Compound; Space group; Case; Method; Volume per atom [Å³ per atom]; experimental value
Tc3N; P-6m2; -; r2SCAN meta-GGA; 12.0; -
tetragonal Zr₂Nb₂CN₃; P4mm; -; r2SCAN meta-GGA; 11.6; -
Zr6NbN8; Cmmm; -; r2SCAN meta-GGA; 12.4; -
RbNaNb2Se4; P63/mmc; -; r2SCAN+rVV10; 21.9; -
monoclinic LaSbSiO₆; P2₁/m; -; HSE06 hybrid DFT; 14.6; -
hexagonal BaHfSe₃; P6₃/mmc; -; r2SCAN+rVV10; 28.0; -
trigonal Li₈AlN; P3m1; no spin; r2SCAN meta-GGA; 18.6; -
orthorhombic ordered Sr₂.₅Ca₀.₅As₂; Fdd2; -; r2SCAN+rVV10; 31.1; -
rhombohedral Zr₆NbN₇; R3̄; -; DFT (PBEsol); 11.6; -
CaGe; Cmcm; -; r2SCAN meta-GGA; 24.6; -
gamma′-GaSe; -; -; HSE06 hybrid DFT; 27.9; GaSe (P63/mmc): volume = 24.24 Å³/atom (diffraction)
alpha-TiNI; -; -; rev-vdW-DF2; 20.8; volume = 20.68 Å³/atom (diffraction)
cubic HfSn; P2₁3; no spin; r2SCAN+rVV10; 22.2; HfSn (P213): volume = 21.88 Å³/atom (diffraction)
tetragonal Sr₄PdH₃O₃; I4mm; -; r2SCAN+rVV10; 14.8; -
ScCoSi; Pnma; -; r2SCAN meta-GGA; 14.5; -
orthorhombic CaTm₅MgS₈; Immm; -; r2SCAN meta-GGA; 21.0; -